YZr4O9 (P1), external pressure of 5 GPa by DFT (r2SCAN) -> atomic volume 11.9 A^3/atom
titanium nitride by DFT-LDA -> atomic volume 9.1 A^3/atom [experiment: volume 9.51 Å³/atom (diffraction)]
Hg2ZnSe2Te (I-4m2) by DFT (r2SCAN) -> atomic volume 28.9 A^3/atom
Mg2Cd2Se3Te (Pm) by DFT (PBEsol) -> atomic volume 28.6 A^3/atom
Cu2PtNi (Pmmm) by DFT (PBEsol) -> atomic volume 12.1 A^3/atom
FrK2I2Cl (Cm) by DFT (r2SCAN) -> atomic volume 44.9 A^3/atom
magnesium thioaluminate (R-3m) by DFT-LDA -> atomic volume 19.8 A^3/atom [experiment: MgAl2S4 (Pnma): volume 19.10 Å³/atom (diffraction)]
Hg2Ga2S3Te (P3m1), external pressure of 1 GPa by DFT-LDA -> atomic volume 24.2 A^3/atom
InAl3As3Sb (P3m1) by PET-OMat-S (machine-learned potential) -> atomic volume 26.6 A^3/atom
W3VSi2C6 (P3m1) by MACE-MPA-0 (machine-learned potential) -> atomic volume 11.7 A^3/atom
CuAu-ordered GaAlAs2, external pressure of 8 GPa by DFT (r2SCAN) -> atomic volume 20.9 A^3/atom
niobium monoxide (P4/nmm) by DFT (PBEsol) -> atomic volume 11.4 A^3/atom [experiment: NbO (Pm-3m): volume 12.44 Å³/atom (diffraction)]